| formula | symmetry | system | method | volume [Å^3/atom] | observed |
|---|---|---|---|---|---|
| NdOBr | #67 | - | DFT-PBEsol | 19.7 | NdOBr (P4/nmm): volume 20.49 Å³/atom (diffraction) |
| PbSiP2 | R3m | - | r2SCAN+rVV10 | 26.1 | - |
| aluminum scandium indium nitride (Al6ScInN8) | #166 | - | PET-OMAD-S+D3(BJ) (machine-learned potential) | 9.0 | - |
| Fe-Co-Pd compound FeCoPd | #156 | under uniaxial strain of -1% in the [0001] direction | EAM (force field) | 12.6 | - |